Simulation summary

We ran DFT-HSE06 on LiBa2InO4 in I-4 and found that its calculated direct gap E_g^dir is 4.13 eV. We ran DFT-HSE06 on Ca3CdS4 in Pm-3m, #221 and found that its calculated direct gap E_g^dir is 1.48 eV. When Rb2NiAs2 in Pnma, #62 is calculated with DFT-HSE06, the calculated direct gap E_g^dir is 2.03 eV. We ran r2SCAN+rVV10 on AgInSnS4 in I-4, #82 and found that its calculated direct gap E_g^dir is 1.57 eV. When Sr3MgNb2O9 in P-3m1, #164 is calculated with DFT-HSE06, the calculated direct gap E_g^dir is 4.49 eV. When Be3H4Cl2 in P1 is calculated with DFT-HSE06, the calculated direct gap E_g^dir is 6.79 eV, the theoretical density is 1.34 g cm⁻³ and the energy above the convex hull of competing phases is 26 meV per atom. We ran DFT-HSE06 on ordered Hf2Ta0.5Nb1.5O9 in P1, #1 and found that its calculated direct gap E_g^dir is 4.21 eV. We ran DFT-HSE06 on RbGeH3 in P21/m, #11 and found that its calculated direct gap E_g^dir is 3.30 eV. We ran r2SCAN+rVV10 on K2CdGe5S12 in P1, #1 and found that its calculated direct gap E_g^dir is 2.65 eV. When NdVO4 in I41/amd, #141 is calculated with DFT-HSE06 (remark: 4f levels left out), the calculated direct gap E_g^dir is 4.52 eV. As measured, it has a band gap of 3.72 eV (optical absorption). We ran HSE06+D3 on GaSe in C2/m, #12 and found that its calculated direct gap E_g^dir is 2.08 eV, its theoretical density is 5.24 g cm⁻³ and its energy above the convex hull of competing phases is 15 meV per atom. Experimentally, GaSe (hexagonal) has a density of 5.03 g/cm³ (300 K). Experimentally, GaSe (phase not stated) has a smallest direct gap of 2.02 eV (single crystal, 298 K). When La(CO3)F in P-62m, #189 is calculated with PBE0, the calculated direct gap E_g^dir is 7.83 eV, the theoretical density is 4.84 g cm⁻³ and the energy above the convex hull of competing phases is -3 meV per atom. When Si16Sb8As30Te9 in P-3, #147 is calculated with DFT-HSE06, the calculated direct gap E_g^dir is 0.54 eV. We ran DFT-PBE on Rb3LuCl6 in R-3, #148 and found that its calculated direct gap E_g^dir is 5.18 eV. We ran DFT-r2SCAN on NaRuIrO6 in P312 and found that its calculated direct gap E_g^dir is 0.45 eV. When BiCdO2I in Cmcm, #63 is calculated with DFT-HSE06, the calculated direct gap E_g^dir is 2.71 eV, the theoretical density is 7.46 g cm⁻³ and the energy above the convex hull of competing phases is 55 meV per atom. When BiCdO2I (alloy, I4/mmm) is measured, the band gap is 2.52 eV (nanostructure, optical absorption edge). When NaAlO2 in P3121, #152 is calculated with DFT-r2SCAN, the calculated direct gap E_g^dir is 4.92 eV. We ran DFT-HSE06 on Cs4Fe2O3Te2 in P-3m1, #164 and found that its calculated direct gap E_g^dir is 3.26 eV and its theoretical density is 4.16 g cm⁻³. When CsBaAsP6 in P1 is calculated with DFT-HSE06, the calculated direct gap E_g^dir is 2.47 eV. We ran DFT-HSE06 on LiScGe2O6 in R3, #146 and found that its calculated direct gap E_g^dir is 4.97 eV. We ran DFT-HSE06 on K2Ba2Te2O9 in P-3m1 and found that its calculated direct gap E_g^dir is 1.17 eV. When Th3SbN3F3 in R3m, #160 is calculated with DFT-HSE06, the calculated direct gap E_g^dir is 1.33 eV. When NaNb6O15F in Amm2, #38 is calculated with DFT-HSE06, the calculated direct gap E_g^dir is 3.74 eV, the theoretical density is 4.75 g cm⁻³ and the energy above the convex hull of competing phases is 60 meV per atom. When RbYbI3 in Pnma, #62 is calculated with DFT-PBE, the calculated direct gap E_g^dir is 0.80 eV. When NaCaAlF6 in P321 is calculated with PBE0, the calculated direct gap E_g^dir is 10.27 eV, the theoretical density is 2.87 g cm⁻³ and the energy above the convex hull of competing phases is -10 meV per atom. When Cs3AuSn4 in P-4m2, #115 is calculated with DFT-HSE06, the calculated direct gap E_g^dir is 1.00 eV. We ran r2SCAN0 on Rb2NaTlF6 in Fm-3m and found that its calculated direct gap E_g^dir is 7.04 eV, its theoretical density is 5.09 g cm⁻³ and its energy above the convex hull of competing phases is -29 meV per atom. When KTaS3 in P21, #4 is calculated with DFT-HSE06, the calculated direct gap E_g^dir is 0.86 eV. When MnCr2S4 in C2/m, #12 is calculated with DFT-r2SCAN, the calculated direct gap E_g^dir is 1.26 eV. We ran DFT-HSE06 on AgAuSe in Imma and found that its calculated direct gap E_g^dir is 3.43 eV and its theoretical density is 3.61 g cm⁻³. When GaVMo2O6 in R-3, #148 is calculated with r2SCAN+U, the calculated direct gap E_g^dir is 1.31 eV. We ran optB86b-vdW on MgPtI4 in P21/c, #14 and found that its calculated direct gap E_g^dir is 0.97 eV.